Simulation summary

compound	space group	method	remark	calculated bandgap energy [eV]	expt.
Cs2Co2O5	P321	r2SCAN+U	-	1.8	-
TaPdSi	Pnma	PBE	-	0.0	-
calcium metaborate	Aea2	HSE06	-	7.2	-
PbLaO2Cl	Cmcm	HSE06	-	4.0	-
ZrCo2Be2	I4/mmm	r2SCAN	-	0.0	-
KAg2NbS4	Ama2	HSEsol	-	2.8	-
LiFe2Pd6Ge4	P6/mmm	r2SCAN	-	0.0	-
CsMnHfAsS2	Cmcm	HSE06	-	1.0	-
mercuric bromoiodide	Cmc21	PBE	-	2.4	HgIBr (alloy, Cmc21): band gap = 2.7 eV (approximate absorption edge from UV-vis diffuse reflectance)
RaCd2As2	P-3m1	r2SCAN+rVV10	-	0.5	-
RbK2Mo3As3	P21/m	r2SCAN	-	0.1	-
MgZrN2	R-3m	HSE06	-	2.0	-
VTcF6	R-3	PBE+U	-	0.9	-
TlSbO3	Fd-3m	HSE06	-	0.7	-
K2MnPdF6	Fm-3m	HSE06	-	2.7	-
delafossite CuCoO2	R-3m	PBEsol	-	0.4	-
Zn(ClO4)2	R-3	HSE06	-	7.1	-
magnesium boronitride	P4/mmm	HSE06	-	1.3	-
K2HfTe3	Cmc21	PBE	-	1.2	-
BaB2C6	P6/mmm	r2SCAN	-	0.0	-
BaAgCu2O4	Cmmm	r2SCAN+rVV10	-	0.0	-
CaCuAlP2	P3m1	HSE06	-	0.5	-
skippenite (Bi2TeSe2)	R-3m	r2SCAN+rVV10	-	1.0	Bi2TeSe2 (alloy, R-3m): band gap = 0.25 eV (ARPES at 10-80 K)
La3Mg2SbO9	P1	HSE06	-	4.9	-
Rb3AgSnO5	P-1	r2SCAN+rVV10	-	0.9	-
Tl3PbCl5	P41	HSE06	-	3.9	-
Pb2PtI6	P21/c	r2SCAN+rVV10	-	1.5	-
ErCl3	C2/m	vdW-DF3-opt2	4f levels left out	4.5	-
beryllium tetrafluoroborate	C2	DD-r2SCANH	-	15.7	-
Tl2Ag2HfSe4	C222	HSE06	-	2.0	-
NaBiTe2	R-3m	HSE06 with spin-orbit coupling	-	0.8	-
LiHf2AsS3	P-1	r2SCAN	-	0.8	-